Simulation summary

formula  symmetry  system  method  remark  result  experiment
Ru2CoCu  Pmmm  +1.5% biaxial strain in the (001) plane  DFT-PBE  doubtful  DOS near E_F (about ±0.2 eV) 1.377 states/eV per atom; mean magnitude of the group velocity on the Fermi surface 2.959 10⁵ m/s  -
CoNi3Ge2Si2  Pm  +1% biaxial strain in the (001) plane  DFT-PBEsol  -  mean atomic volume 12.5 Å³/atom  -
Rb2PtC2  P-3m1  on the lattice of K2PtC2  DFT-PBE  without LO-TO splitting  highest Γ-point phonon frequency 1809 cm^-1  unstrained Rb2PtC2 (P-3m1): highest zone-centre phonon 1833 cm⁻¹ (powder, Raman)
intermetallic Ti3Ni3Al2  Pm, No. 6  -  PET-OMat-S (machine-learned potential)  without LO-TO splitting  highest Γ-point phonon frequency 391 cm^-1  -